DFT results

TaMo3 (Fm-3m, No. 225) by GGA-PBEsol => volume 15.8 Å³/atom
TiSiC2 (P63mc), -4.5% biaxial strain in the (10-10) plane by GGA-PBEsol => volume 10.9 Å³/atom
Tl3In2P3S3 (Pmm2) by MS1 => volume 28.3 Å³/atom
ScGe2SbS5 (Cm) by GGA-PBEsol => volume 21.6 Å³/atom
ZnCrF6 (R-3, No. 148) by GAM => volume 13.0 Å³/atom
CsLaO2 (P63/mmc, No. 194) by r²SCAN => volume 21.1 Å³/atom
NiSn4 (I4/mmm, No. 139) by HSE => volume 23.6 Å³/atom
Na2MoO2S2 (C2/c, No. 15) by HSE => volume 21.8 Å³/atom
L12 NbRu3 (Pm-3m, No. 221), ε_[001] = +1%, uniaxial by r²SCAN => volume 14.5 Å³/atom
ZrSSe (P21/m, No. 11) by PET-OMAD-S+D3(BJ) (machine-learned potential) => volume 21.6 Å³/atom
K2Na2MgZn3P4 (Fmm2, No. 42), ε_[100] = +2%, uniaxial by r2SCAN+D3(BJ)-ATM => volume 21.2 Å³/atom
β-Si3N4 (P63/m, No. 176) by N12-SX => volume 10.3 Å³/atom [expt.: volume 10.39 Å³/atom (200 K, diffraction)]